Computed values

At the DFT (PBEsol) level, CoFe intermetallic (Cmmm, orthorhombic) shows a volume of 11 Å^3/atom. In the lab, CoFe (Pm-3m) shows a volume of 11.66 Å³/atom (diffraction).
At the revPBE+D3(BJ) level, Ga₂InAl₃P₃As₃ (Cm, monoclinic) shows a volume of 22 Å^3/atom.
At the PET-MAD-S 1.6 (machine-learned potential) level, hexagonal Laves phase Mg₂Ca shows a volume of 29 Å^3/atom. Measurements on it find a volume of 28.74 Å³/atom (293 K, diffraction).
At the DFT (PBE) level, zinc-blende GaSb (F-43m) shows a volume of 30 Å^3/atom.
At the SevenNet-0 (machine-learned potential) level, Y₂GeMoS₈ (I4̄m2, tetragonal) shows a volume of 25 Å^3/atom.
At the DFT (PBEsol) level, TiPdGe (titanium palladium germanide) (P6̄2m, hexagonal) shows a volume of 15 Å^3/atom. As measured, TiPdGe (P-62m) has a volume of 15.52 Å³/atom (293 K, diffraction).
At the MEAM (force field) level, fluorite-type Al₂Pt (Fm3̄m, cubic) shows a volume of 18 Å^3/atom. Experiment gives it a volume of 17.20 Å³/atom (diffraction).
According to PET-MAD-S 1.6 (machine-learned potential), AlIn₂PAs₂ (Cm, monoclinic) has a volume of 26 Å^3/atom.
At the DFT (PBEsol) level, ZrHfTiGeO8 (Pm) shows a volume of 18 Å^3/atom.
At the DFT (PBE) level, Sn3SiGe3C (R3m) shows a volume of 24 Å^3/atom.
At the DFT (PBEsol) level, SnGeSi₂O₈ (P1̄, triclinic) shows a volume of 9 Å^3/atom.
According to DFT (PBE), ordered Al₀.₅Ga₁.₅O₃ (Cm, monoclinic) has a volume of 11 Å^3/atom.
At the MACE-MPA-0 (machine-learned potential) level, Sn₃Ge₄C₃ (Cm, monoclinic) shows a volume of 19 Å^3/atom.
According to non-SCC DFTB (tight binding), moganite (SiO₂) has a volume of 13 Å^3/atom. Experimentally, it has a volume of 12.67 Å³/atom (298 K, diffraction).
At the DFT (PBEsol) level, SnTiHf₂Y₄O₁₄ (C2/m, monoclinic) shows a volume of 12 Å^3/atom.
According to EAM (force field), Fe₆Co₄NiPt intermetallic (C2/m, monoclinic) (remark: doubtful: it relaxed to a cell whose proportions differ from the given one's by over 8%) has a volume of 11 Å^3/atom.
According to DFT (PBE), Sc2Ni2Sn (P4/mbm) has a volume of 17 Å^3/atom. As measured, Sc2Ni2Sn (P4/mbm) has a volume of 17.00 Å³/atom (diffraction).
According to r2SCAN meta-GGA, CdMgSSe (P3m1, trigonal) has a volume of 26 Å^3/atom.
At the PBE+D4 level, NaSr₃BiO₆ (sodium strontium bismuth oxide) (R3̄c, rhombohedral) shows a volume of 16 Å^3/atom.
At the GFN1-xTB (tight binding) level, SnGe₂Si₃C₆ (P6̄2m, hexagonal) shows a volume of 18 Å^3/atom.
At the PBE+D3(BJ) level, CuAl₂S₄ (copper aluminum sulfide) (R3m, rhombohedral) shows a volume of 18 Å^3/atom.
According to DFT (PBE), Cd₅ZnO₆ (cadmium zinc oxide) (C2/m, monoclinic) has a volume of 13 Å^3/atom.
At the PET-OMat-S (machine-learned potential) level, CoPt₃Ge₂Si₂ (Pm, monoclinic) shows a volume of 15 Å^3/atom.
At the MACE-MPA-0 (machine-learned potential) level, CuAu-ordered In₀.₅Ga₀.₅P (P4̄m2, tetragonal) shows a volume of 24 Å^3/atom.
According to DFT (PBEsol), ordered In₀.₄Ga₀.₆As (C2, monoclinic) has a volume of 25 Å^3/atom.
According to DFT (PBEsol), Cu3AlIn2O6 (C2/m) has a volume of 12 Å^3/atom.
At the WC level, ScInGa₂O₆ (scandium indium gallium oxide) (R3, rhombohedral) shows a volume of 11 Å^3/atom.
According to MACE-MPA-0 (machine-learned potential), TaW (C2/m) has a volume of 17 Å^3/atom.
At the DFT (PBEsol) level, Ca2SbCl (P3m1) shows a volume of 33 Å^3/atom.
According to DFT (PBEsol), Ba₃Sr₂CdO₆ (barium strontium cadmium oxide) (Pmmm, orthorhombic) has a volume of 18 Å^3/atom.
At the DFT (PBEsol) level, rock-salt ZrN shows a volume of 12 Å^3/atom. Experimentally, it has a volume of 11.99 Å³/atom (diffraction).
At the DFT (PBE) level, Mg₃SSe₂ (P3m1, trigonal) shows a volume of 26 Å^3/atom.